When Ga3NAs2 (P3m1) is calculated with r2SCAN, the electronic density of states near the Fermi level (within about 0.4 eV) is 0.075 states/eV per atom.
When PtZr2S3Se3 (R3) is calculated with r2SCAN+D3(BJ), the ΔH_f is -1.2 eV/atom.
We ran PET-OMat-S (machine-learned potential) on YCuZnGe2 (yttrium copper zinc germanide) (I4mm) and found that its mean atomic volume is 18 A^3/atom.
When iron monoboride (P-6m2) (uniaxial strain ε = +0.75% along [1-100]) is calculated with HSE06, the mean atomic volume is 8 A^3/atom. Measurements on unstrained FeB (Pnma) find a volume of 8.23 Å³/atom (300 K, diffraction).